Calculated properties

C15 HfZn2 (Fd-3m)
functional: BLYP
volume: 17 Å³/atom
measured: volume 16.34 Å³/atom (diffraction)

Na2SrGeS4 (R3c)
functional: r2SCANh
volume: 23 Å³/atom
measured: volume 23.15 Å³/atom (296 K, diffraction)